DFT results

We ran PBEsol on cubic RbSnF3 in Pm-3m and found that its formation energy is -2.41 eV/atom.
We ran PET-OMat-S+D3(BJ) (machine-learned potential) on monoclinic InGaAlAs3 in Cm and found that its formation energy is -0.28 eV/atom.
When cubic Al2Mn in Fm-3m is calculated with WC, the total magnetic moment per atom is 0.88 Bohr magnetons per atom.
We ran PBE+D3(BJ) on trigonal ZrSSe in P3m1 (+1.2% [11-20] uniaxial strain) and found that its cell volume per atom is 23.3 A^3/atom.
We ran PBE on orthorhombic TaRuO4 in Cmmm and found that its total magnetic moment per atom is 0.16 Bohr magnetons per atom.
We ran PET-OMAD-S (machine-learned potential) on tetragonal Cs2ClBr in P4/mmm (biaxial ε∥ = +3.6%, (001) plane) and found that its strain energy Es is 10.12 meV/atom and its average in-plane stress (σxx + σyy)/2 (tensile > 0) is 1.201 GPa.
We ran PBEsol on cubic Pb2SnTiO6 in Fm-3m and found that its ρ_calc is 8.799 g cm⁻³, its average nearest-neighbor distance is 2.133 Å, its cell parameter a is 7.995 Å and its shortest interatomic distance involving Pb is 2.827 Å.
When tetragonal Rb5Fe2CrO6 in I-42d is calculated with r2SCAN, the total magnetic moment per atom is 0.36 Bohr magnetons per atom.
We ran PBE on tetragonal CGeSi14 in P-42m and found that its bulk modulus B is 95 GPa.
We ran PBE+D3(BJ) on monoclinic indium monotelluride in C2/m (remark: without LO-TO splitting) and found that its highest Γ-point phonon frequency is 181 cm-1.
We ran MACE-MPA-0 (machine-learned potential) on Ni2CuSn in Fm-3m and found that its cell volume per atom is 13.3 A^3/atom. As measured, it has a volume of 13.05 Å³/atom (diffraction).
We ran rev-vdW-DF2 on orthorhombic RbTeSeO6 in Imma and found that its density of states N(E) averaged over approximately EF ± 0.4 eV is 0.093 states/eV per atom.
We ran GW (G0W0 from PBE) on InAlSb2 in P-4m2 (-1.5% biaxial strain in the (001) plane) and found that its calculated minimum direct band gap is 0.847 eV.
When orthorhombic BiAlPAs in Pmm2 (pressure: 2 GPa) is calculated with PBE, the ⟨vF⟩ is 5.633 10⁵ m/s.
When trigonal GaAlAs2 in P3m1 is calculated with SCAN, the cell volume per atom is 22.8 A^3/atom.
When trigonal Pb3Zn3S5Te in P3m1 is calculated with PET-OMAD-S (machine-learned potential), the cell volume per atom is 27.2 A^3/atom.
When TiSn2S5Se in P3m1 is calculated with MACE-MPA-0+D3(BJ) (machine-learned potential) (remark: without LO-TO splitting), the highest Γ-point phonon frequency is 359 cm-1.
When cubic Mg3Sb in Pm-3m is calculated with r2SCAN, the formation energy is -0.18 eV/atom.
We ran PBEsol on orthorhombic Y2Ni8GaAl in Cmmm (+1% biaxial (010) strain at constant perpendicular cell length) and found that its average nearest-neighbor distance is 2.492 Å, its shortest Al–X distance (X in the first shell) is 2.431 Å and its d_max from Al to its first coordination shell is 2.448 Å.
We ran PBE+D3(BJ) on hexagonal K6ZnTe4 in P6_3mc and found that its calculated E_gap is 1.59 eV.
We ran GFN1-xTB (tight binding) on Ge2Si2C in R3m (-3% biaxial strain in the (0001) plane, other dimensions held) and found that its density of states N(E) averaged over approximately EF ± 0.2 eV is 0.198 states/eV per atom, its strain energy Es is 22.81 meV/atom and its average in-plane stress (σxx + σyy)/2 (tensile > 0) is -6.906 GPa.
We ran vdW-DF-cx on cubic In3GaAs4 in P-43m (+0.8% [111] uniaxial strain) and found that its strain energy Es is 0.439 meV/atom and its applied uniaxial stress (σ > 0 for tension) is 0.671 GPa.
We ran r2SCAN on Ca2Sc2CAs2 in P-6m2 (+2.4% uniaxial strain along [0001]) and found that its min. optical phonon freq. at Γ (imag. as negative) is 75.03 cm-1.
When orthorhombic BaPbZrHfO6 in Pmmm is calculated with MACE-MPA-0 (machine-learned potential), the formation energy is -3.04 eV/atom.
We ran SevenNet-0 (machine-learned potential) on monoclinic AgCuPdSn in Pm and found that its Hill shear modulus is 17.34 GPa, its isotropic Young's modulus in the Voigt–Reuss–Hill (VRH) scheme is 49.30 GPa, its Poisson's ratio (Hill) is 0.421, its longitudinal sound velocity vl (polycrystalline) is 3.603 km/s, its transverse sound velocity vt of the polycrystalline aggregate is 1.328 km/s and its Debye temperature derived from elastic moduli is 175.5 K.
We ran PBEsol on tetragonal Ag5FCl4 in I4/mmm (+3% biaxial (100) strain at constant perpendicular cell length) and found that its average nearest-neighbor distance is 2.553 Å, its shortest F–X distance (X in the first shell) is 2.453 Å and its d_max from F to its first coordination shell is 2.678 Å.
When SrHCl in P63/mmc is calculated with RPBE, the formation energy is -1.44 eV/atom.
When monoclinic WFeB8 in C2/m is calculated with r2SCAN, the density of states N(E) averaged over approximately EF ± 0.2 eV is 0.090 states/eV per atom.
When trigonal IrCo2Ni in P3m1 is calculated with PBEsol, the formation energy is 0.07 eV/atom.
We ran PBEsol0 on monoclinic rubidium molybdate (+2.25% [100] uniaxial strain) and found that its calculated E_gap is 6.66 eV.
We ran rVV10 on orthorhombic nickel(II) oxide in Pmn2_1 (cell parameters taken from SnO) and found that its calculated E_gap is 0.00 eV. Measurements on unstrained NiO (phase not stated) find a band gap of 3.7 eV (from high-temperature measurements, conductivity and photoconductivity).
When cubic TiNi2Au in Fm-3m is calculated with EAM (force field) (remark: doubtful: the cell is unstable against strain in DFT), the bulk modulus B is 135 GPa.